Simulation summary

At the self-consistent phonons (a learned potential corrected by r2SCAN, on DFT's structure as the potential relaxed it when warm) level, SrMgAsH (P3m1) (temperature: 300) shows a lowest static phonon frequency in the supercell at 300 K (SCPH, r2SCAN-corrected potential) of 40 cm-1, a static ω of the softest cell-doubling phonon (T = 300 K, SCPH, r²SCAN-corrected ML potential) of 67 cm-1, a static-limit frequency of the softest q = 0 optical phonon at 300 K from SCPH with a machine-learned force field corrected to r²SCAN of 93 cm-1, a static ω of the lowest optical phonon at Γ (if polar, T = 300 K, SCPH, r²SCAN-corrected ML potential) of 93 cm-1, a degree of anharmonicity at 300 K (SCPH, machine-learned potential corrected to r2SCAN) of 0.30 and a SCPH atomic volume at 300 K using an r2SCAN-corrected potential of 20.70 Å³ per atom.

According to self-consistent phonons (a learned potential corrected by r2SCAN, on DFT's structure as the potential relaxed it when warm), UO2(SO4) (P42/m) (temperature: 300) has a lowest static phonon frequency in the supercell at 300 K (SCPH, r2SCAN-corrected potential) of 9 cm-1, a static ω of the softest cell-doubling phonon (T = 300 K, SCPH, r²SCAN-corrected ML potential) of 9 cm-1, a static-limit frequency of the softest q = 0 optical phonon at 300 K from SCPH with a machine-learned force field corrected to r²SCAN of 48 cm-1, a static ω of the lowest optical phonon at Γ (if polar, T = 300 K, SCPH, r²SCAN-corrected ML potential) of 48 cm-1, a σ^A (300 K, SCPH, r²SCAN-corrected MLIP, incl. zero-point motion) of 0.24 and a SCPH atomic volume at 300 K using an r2SCAN-corrected potential of 15.92 Å³ per atom. Experimentally, UO2(SO4) (P21/c) has a volume of 15.08 Å³/atom (diffraction).

According to self-consistent phonons (a learned potential corrected by r2SCAN, on DFT's structure as the potential relaxed it when warm), scheelite-type SrWO$_{4}$ (temperature: 300) has a lowest static phonon frequency in the supercell at 300 K (SCPH, r2SCAN-corrected potential) of 53 cm-1, a static ω of the softest cell-doubling phonon (T = 300 K, SCPH, r²SCAN-corrected ML potential) of 53 cm-1, a static-limit frequency of the softest q = 0 optical phonon at 300 K from SCPH with a machine-learned force field corrected to r²SCAN of 76 cm-1, a degree of anharmonicity at 300 K (SCPH, machine-learned potential corrected to r2SCAN) of 0.19, a SCPH atomic volume at 300 K using an r2SCAN-corrected potential of 14.86 Å³ per atom and a SCPH lattice vibrational free energy at 300 K (r2SCAN-corrected machine-learned force field) of 32.0 meV atom⁻¹.

At the self-consistent phonons (a learned potential corrected by r2SCAN, on DFT's structure as the potential relaxed it when warm) level, BeAl$_{2}$SnAs$_{4}$ (I-4) (temperature: 300) shows a lowest static phonon frequency in the supercell at 300 K (SCPH, r2SCAN-corrected potential) of 47 cm-1, a static ω of the softest cell-doubling phonon (T = 300 K, SCPH, r²SCAN-corrected ML potential) of 63 cm-1, a static-limit frequency of the softest q = 0 optical phonon at 300 K from SCPH with a machine-learned force field corrected to r²SCAN of 94 cm-1, a static ω of the lowest optical phonon at Γ (if polar, T = 300 K, SCPH, r²SCAN-corrected ML potential) of 94 cm-1, a degree of anharmonicity at 300 K (SCPH, machine-learned potential corrected to r2SCAN) of 0.19 and a SCPH atomic volume at 300 K using an r2SCAN-corrected potential of 22.77 Å³ per atom.